Calculated properties

At the DFT (PBEsol) level, TaNb2Mo3 (space group Cmmm) shows a polycrystalline longitudinal elastic wave velocity vl of 5.566 km/s, a transverse acoustic velocity vT in polycrystalline form of 2.708 km/s and an elastic-constant Debye temperature TD of 357.3 K.

According to PET-OMat-S (machine-learned potential), In2Ga2AsP2Sb (space group P2) has a polycrystalline longitudinal elastic wave velocity vl of 4.406 km/s, a transverse acoustic velocity vT in polycrystalline form of 2.505 km/s and an elastic-constant Debye temperature TD of 277.7 K.

According to DFT (PBEsol), Ta5VPd4 (space group Cmmm, No. 65) (remark: doubtful: it relaxed to a cell whose proportions differ from the given one's by over 8%) has a polycrystalline longitudinal elastic wave velocity vl of 4.584 km/s, a transverse acoustic velocity vT in polycrystalline form of 2.127 km/s and an elastic-constant Debye temperature TD of 283.4 K.

According to hybrid DFT (HSE06), InGa3P2Sb2 (space group Amm2, No. 38) has a polycrystalline longitudinal elastic wave velocity vl of 4.732 km/s, a transverse acoustic velocity vT in polycrystalline form of 2.739 km/s and an elastic-constant Debye temperature TD of 306.2 K.

According to PET-OMAD-S (machine-learned potential), LaPdSb (space group F-43m, No. 216) has a polycrystalline longitudinal elastic wave velocity vl of 4.003 km/s, a transverse acoustic velocity vT in polycrystalline form of 1.953 km/s and an elastic-constant Debye temperature TD of 220.9 K.

At the SOGGA level, AgRhS2 (space group R3m, No. 160) shows a polycrystalline longitudinal elastic wave velocity vl of 4.843 km/s, a transverse acoustic velocity vT in polycrystalline form of 2.203 km/s and an elastic-constant Debye temperature TD of 285.8 K.

According to MACE-MPA-0 (machine-learned potential), Ga3AlSb3As (space group Pm, No. 6) has a polycrystalline longitudinal elastic wave velocity vl of 4.164 km/s, a transverse acoustic velocity vT in polycrystalline form of 2.302 km/s and an elastic-constant Debye temperature TD of 250.6 K.

According to DFT (PBEsol), Ca4TeSeF4 (space group Cmmm, No. 65) (remark: doubtful: it relaxed to a cell whose proportions differ from the given one's by over 8%) has a polycrystalline longitudinal elastic wave velocity vl of 4.978 km/s, a transverse acoustic velocity vT in polycrystalline form of 2.686 km/s and an elastic-constant Debye temperature TD of 339.8 K.

According to DFT (PBEsol), AlIn3AsSb3 (space group Cm) has a polycrystalline longitudinal elastic wave velocity vl of 3.856 km/s, a transverse acoustic velocity vT in polycrystalline form of 2.104 km/s and an elastic-constant Debye temperature TD of 221.4 K.

According to DFT (PBEsol), CuInAlGa3O8 (space group R3m, No. 160) has a polycrystalline longitudinal elastic wave velocity vl of 6.483 km/s, a transverse acoustic velocity vT in polycrystalline form of 3.131 km/s and an elastic-constant Debye temperature TD of 476.5 K.

According to DFT (PBEsol), Mg6Ga3Si2Ge (space group C2, No. 5) has a polycrystalline longitudinal elastic wave velocity vl of 5.253 km/s, a transverse acoustic velocity vT in polycrystalline form of 2.823 km/s and an elastic-constant Debye temperature TD of 350.3 K.

At the DFT (PBEsol) level, BaSrPd2Ge6 (space group Amm2, No. 38) shows a polycrystalline longitudinal elastic wave velocity vl of 4.338 km/s, a transverse acoustic velocity vT in polycrystalline form of 2.341 km/s and an elastic-constant Debye temperature TD of 283.4 K.

At the PET-MAD-S 1.6 (machine-learned potential) level, Rb4AuCl3 (space group Pm-3m, No. 221) shows a polycrystalline longitudinal elastic wave velocity vl of 2.715 km/s, a transverse acoustic velocity vT in polycrystalline form of 1.563 km/s and an elastic-constant Debye temperature TD of 154.4 K.

At the MACE-MPA-0 (machine-learned potential) level, HfPt7 (space group Fm-3m, No. 225) shows a polycrystalline longitudinal elastic wave velocity vl of 4.100 km/s, a transverse acoustic velocity vT in polycrystalline form of 1.870 km/s and an elastic-constant Debye temperature TD of 248.3 K.

At the DFT (PBEsol) level, TaNb2Mn3Co3Ga3 (space group Imm2, No. 44) shows a polycrystalline longitudinal elastic wave velocity vl of 6.119 km/s, a transverse acoustic velocity vT in polycrystalline form of 3.313 km/s and an elastic-constant Debye temperature TD of 472.4 K.

At the PET-OMat-S (machine-learned potential) level, Ti3SiC (space group Pm-3m, No. 221) shows a polycrystalline longitudinal elastic wave velocity vl of 7.184 km/s, a transverse acoustic velocity vT in polycrystalline form of 3.475 km/s and an elastic-constant Debye temperature TD of 481.9 K.

According to PET-OMAD-S (machine-learned potential), MgScIrRh (space group F-43m, No. 216) has a polycrystalline longitudinal elastic wave velocity vl of 4.923 km/s, a transverse acoustic velocity vT in polycrystalline form of 2.657 km/s and an elastic-constant Debye temperature TD of 355.2 K.

At the PET-OMAD-S (machine-learned potential) level, Bi2Ir (space group Fm-3m, No. 225) shows a polycrystalline longitudinal elastic wave velocity vl of 3.276 km/s, a transverse acoustic velocity vT in polycrystalline form of 1.525 km/s and an elastic-constant Debye temperature TD of 175.9 K.

At the SevenNet-l3i5 (machine-learned potential) level, PdAu3N (space group Pm-3m, No. 221) shows a polycrystalline longitudinal elastic wave velocity vl of 3.927 km/s, a transverse acoustic velocity vT in polycrystalline form of 1.285 km/s and an elastic-constant Debye temperature TD of 174.3 K.

At the PET-MAD-S 1.6 (machine-learned potential) level, L12 Cu3Ag (space group Pm-3m) shows a polycrystalline longitudinal elastic wave velocity vl of 4.366 km/s, a transverse acoustic velocity vT in polycrystalline form of 2.173 km/s and an elastic-constant Debye temperature TD of 308.9 K.

According to MACE-MPA-0+D3(BJ) (machine-learned potential), NaAg3ZrTe4 (space group P-43m) has a polycrystalline longitudinal elastic wave velocity vl of 2.558 km/s, a transverse acoustic velocity vT in polycrystalline form of 0.953 km/s and an elastic-constant Debye temperature TD of 102.2 K.

At the DFT (r2SCAN) level, barium silicide (space group P4332, No. 212) shows a polycrystalline longitudinal elastic wave velocity vl of 5.089 km/s, a transverse acoustic velocity vT in polycrystalline form of 3.035 km/s and an elastic-constant Debye temperature TD of 339.9 K. In experiments on BaSi2 (Pnma), the longitudinal speed of sound is 4.1 km/s (measured sound velocity) and the Debye temperature is 260 K.

According to DFT (PBEsol), W3MoRh2 (space group Fmm2) has a polycrystalline longitudinal elastic wave velocity vl of 5.261 km/s, a transverse acoustic velocity vT in polycrystalline form of 2.478 km/s and an elastic-constant Debye temperature TD of 333.3 K.

According to DFT (PBEsol), Os3RuSe8 (space group R-3) has a polycrystalline longitudinal elastic wave velocity vl of 5.608 km/s, a transverse acoustic velocity vT in polycrystalline form of 3.289 km/s and an elastic-constant Debye temperature TD of 418.5 K.

According to DFT (PBEsol), Ca4PoTe3 (space group Pm-3m, No. 221) has a polycrystalline longitudinal elastic wave velocity vl of 3.829 km/s, a transverse acoustic velocity vT in polycrystalline form of 2.233 km/s and an elastic-constant Debye temperature TD of 232.9 K.

According to DFT (PBEsol), B2NP (space group Pmc21, No. 26) has a polycrystalline longitudinal elastic wave velocity vl of 12.76 km/s, a transverse acoustic velocity vT in polycrystalline form of 8.211 km/s and an elastic-constant Debye temperature TD of 1311 K.

According to MACE-MPA-0 (machine-learned potential), ZrZn6 (space group Fm-3m, No. 225) has a polycrystalline longitudinal elastic wave velocity vl of 4.410 km/s, a transverse acoustic velocity vT in polycrystalline form of 2.288 km/s and an elastic-constant Debye temperature TD of 287.9 K.

At the DFT (PBEsol) level, RbKAgSb (space group Ama2, No. 40) shows a polycrystalline longitudinal elastic wave velocity vl of 2.653 km/s, a transverse acoustic velocity vT in polycrystalline form of 1.422 km/s and an elastic-constant Debye temperature TD of 144.7 K.

At the HSEsol level, Ba2Ir2CoRhB4 (space group C222, No. 21) shows a polycrystalline longitudinal elastic wave velocity vl of 4.781 km/s, a transverse acoustic velocity vT in polycrystalline form of 2.776 km/s and an elastic-constant Debye temperature TD of 359.5 K.

At the MACE-MPA-0 (machine-learned potential) level, Ti3TaN (space group Pm-3m) shows a polycrystalline longitudinal elastic wave velocity vl of 5.674 km/s, a transverse acoustic velocity vT in polycrystalline form of 2.780 km/s and an elastic-constant Debye temperature TD of 380.3 K.

According to PBEsol+U, Co4P4Se3S (space group R3, No. 146) has a polycrystalline longitudinal elastic wave velocity vl of 7.086 km/s, a transverse acoustic velocity vT in polycrystalline form of 4.398 km/s and an elastic-constant Debye temperature TD of 601.7 K.

At the DFT (PBEsol) level, VTaNbC3 (space group Imm2, No. 44) shows a polycrystalline longitudinal elastic wave velocity vl of 7.927 km/s, a transverse acoustic velocity vT in polycrystalline form of 4.702 km/s and an elastic-constant Debye temperature TD of 712.0 K.